DFT results

DFT (PBE) gives zinc-blende CuCl (110) (F-43m) (7.5 Å film) an ionization potential of 5.4 eV.
DFT (PBEsol) gives the (11-20) surface of Si5CGe4 (R3m) (3.8 Å film) a surface energy γ of 0.7 J/m^2.
DFT (PBE) predicts that Cs2 Rb2 S3 Se3 (Cm) has a theoretical VBM–CBM gap of 1.0 eV.
DFT (PBE) gives Au1 Pt1 (10-10) (R-3m) (6.6 Å film) (remark: doubtful) an electronic density of states near the Fermi level (within about 0.2 eV) of 0.874 states/eV per atom.
PBE+D3(BJ) predicts that rock-salt MgO (110) (7.5 Å film) (remark: doubtful: it includes the strain energy of another functional's geometry) has a surface energy γ of 2.7 J/m^2. In the lab, MgO (Fm-3m) shows a mean surface energy of 1.2 J/m² (298 K).
DFT-LDA predicts that a 2D sheet of Bi1 Sb1 Se1 Te2 (C2/m) (2 layers) has an E_vac − E_CBM of 4.8 eV.
DFT (PBEsol) gives Hf1 Pt1 Si1 (110) (Pnma) (6.7 Å film) a mean nearest-neighbour distance of 2.475 Å, a film thickness measured between the outermost atomic centers of 5.917 Å and a minimum nearest-neighbour distance of 2.324 Å.
r2SCAN meta-GGA predicts that Hf at a substitutional site in body-centered cubic Ta (1.85% Hf) has a unit cell dimension a of 3.312 Å, an average of the 8 shortest interatomic distances from the doping site of 2.934 Å and a volumetric strain based on volume per atom of 0.339 %.
PET-OMat-S (machine-learned potential) predicts that Sb on the Si site in In1 Pt5 Si1 (P4/mmm) (1 in 4) has an energy of substitution of 1.8 eV.
MS2 predicts that half-Heusler LiZnN (110) (10.4 Å film) has an E_vac − E_CBM of 3.2 eV.
optB86b-vdW predicts that the (001) surface of PdSe2 (Pa-3) (12.5 Å film) has a vacuum work function of 5.1 eV. In the lab, PdSe2 (puckered pentagonal layered, Pbca) shows a work function of 4.88 eV (film, 20 layers, Kelvin probe force microscopy).
rev-vdW-DF2 gives neutral antisite Te on the Bi sublattice (next to 3 Se and 3 Te) in Bi2 Sb2 Se3 Te3 (Cm) (30-atom cell) a theoretical HOMO-LUMO energy gap ΔE_HL of 0.000 eV.
GFN1-xTB (tight binding) gives Al3 As1 Ga3 P5 (Cm) a bulk modulus K of 63 GPa.
r2SCAN meta-GGA gives 4H-Ge (0001) (P6_3/mmc) (20.0 Å film, hydrogen-capped) a surface energy γ relative to the bulk crystal and gas-phase H2 of 0.288 J/m^2.
PBE0@PBE predicts that a thin (11-20)-oriented layer of ordered Cs0.5K0.5Br (about 7 Å thick, with Na for the outermost Cs) has a theoretical VBM–CBM gap of 5.7 eV.
DFT (PBEsol) predicts that ordered Hf1.5Ti0.5N (010) (Amm2) (3.7 Å film) has an electronic density of states near the Fermi level (within about 0.2 eV) of 0.931 states/eV per atom.